Simulation summary

1. rutile-type tungsten dioxide: GGA-PBE volume 11.3 Å³ per atom; vs measured: WO2 (P21/c): volume 11.09 Å³/atom (diffraction)
2. rocksalt tantalum monocarbide: GGA-PBE volume 11.2 Å³ per atom; vs measured: volume 11.04 Å³/atom (diffraction)
3. wurtzite InN [P63mc], +1.2% uniaxial strain along [11-20]: PET-MAD-S 1.6 (machine-learned potential) volume 15.6 Å³ per atom; vs measured: unstrained InN (P63mc): volume 15.39 Å³/atom (diffraction)
4. zinc(II) oxide [F-43m, cubic]: GGA-PBEsol volume 11.8 Å³ per atom; vs measured: ZnO (P63mc): volume 11.90 Å³/atom (293 K, diffraction)